DFT results

formula	space group	case	measured	method	calculated bandgap [eV]
CrCu7	Fm-3m	-	-	DFT-LDA	0.00
yttrium scandium oxide (Y3ScO6)	No. 148	+0.75% (10-10) biaxial strain	-	DD-r2SCANH	7.10
CdGaAlSe2TeS	No. 1	fixed MgGaAlSe2TeS cell	-	evGW@r2SCAN	2.87
half-Heusler zirconium nickel tin	-	-	band gap 0.45 eV (half-Heusler, single crystal, optical reflectivity with Kramers-Kronig analysis)	GW (G₀W₀@PBE)	1.10
delafossite YCuO2	R-3m	+2% biaxial strain in the (0001) plane	unstrained YCuO2 (phase not stated): optical gap 3.5 eV	B3LYP	4.49
Ni9Cd3CN2	No. 164	-	-	HSEsol	0.00
Sr2HgGe	P4/mmm	P4/mmm order with 33% unlike pairs	-	r²SCAN	0.00
Zr5Se6Te4	No. 164	-	-	r2SCAN+rVV10	0.00
BaCrPO6	No. 149	fixed BaMoPO6 cell	-	HSE	1.71
intermetallic Zr2Al3	No. 63	-	-	DFT-LDA	0.00
TlNaBi2Ti4O12	Amm2	-	-	GGA-PBEsol	1.64
intermetallic Pd3Cu3Sn2	No. 47	fixed Ni3Cu3Sn2 cell	-	HSE	0.00
cobalt nickel indium antimonide (CoNi2InSb)	No. 187	+1.5% axial strain along [1-100] at fixed cross-section	-	r²SCAN	0.00
Pt2Mo-type VNi2	Immm	+3.6% biaxial strain in the (001) plane	-	r²SCAN	0.00
gold cobalt sulfide (AuCoS2)	No. 166	-	-	HSE	1.26
Ir4AgCu	Amm2	+1.2% uniaxial strain along [010]	-	HSE	0.00